Within DFT (PBEsol), YScSi2O7 (space group C2, no. 5) is found to have an atomic volume of 12 Å³/atom. Within DFT (PBEsol), Ru9Pt (space group P-6m2, no. 187) (at p = 1.5 GPa) is found to have an atomic volume of 13 Å³/atom. Zn4S3Se (space group P3m1) (-1% uniaxial strain along [0001]) was studied in Stillinger-Weber (force field), where its strain energy equals 0.607 meV per atom and its uniaxial stress (tension positive) equals -0.952 GPa. Zn8S5Se3 (space group P3m1, no. 156) (biaxial ε∥ = +3%, (0001) plane) was studied in DFT (PBEsol), where its atomic volume equals 21 Å³/atom. Within DFT (PBEsol), Fe6GaBi (space group P-6m2) (spins ferromagnetic) is found to have a magnetic moment of 1.7 μB per atom. zinc-blende GaN (space group F-43m) (+1.5% uniaxial strain along [111], other dimensions held) was studied in Stillinger-Weber (force field), where its strain energy equals 2.963 meV per atom and its uniaxial stress (tension positive) equals 5.490 GPa. TaVRe (space group Imma, no. 74) was studied in PET-OMAD-S (machine-learned potential) (remark: without LO-TO splitting), where its highest optical phonon frequency at Γ equals 394 1/cm. Experimentally, Pd2Si (P-62m) has a volume of 13.94 Å³/atom (diffraction). palladium silicide (space group I4/mmm, no. 139) was studied in MACE-MPA-0 (machine-learned potential) (remark: doubtful), where its atomic volume equals 16 Å³/atom. PbCdTe2 (space group P-6m2, no. 187) (at p = 1.5 GPa) was studied in rev-vdW-DF2, where its ΔV/V0 equals -6.632 %. A sheet of SnSe2 (on the lattice of SnS2) was studied in DFT (PBEsol), where its EA equals 5.0 eV. high quartz (silicon dioxide) was studied in rigid-ion Morse (force field) (remark: doubtful), where its relative total energy (C2/c phase taken as zero) equals 29.69 meV per atom. ZrSe2 (space group P-3m1) was studied in PBE+D3(BJ), where its atomic volume equals 24 Å³/atom. WVO4 (space group P2/c, no. 13) was studied in MACE-MPA-0 (machine-learned potential), where its atomic volume equals 11 Å³/atom. Within r2SCAN meta-GGA, TaVO5 (space group Cmmm, no. 65) is found to have a longest O bond length in the first coordination shell of 1.926 angstrom. hexagonal cadmium selenide (uniaxial strain ∥ [0001]: +2%, transverse dimensions constant) was studied in rev-vdW-DF2, where its lowest optical phonon frequency at Γ (imaginary shown as negative) equals 40.03 1/cm. Pb2SeS (space group P4/mmm, no. 123) was studied in DFT (PBEsol), where its atomic volume equals 27 Å³/atom.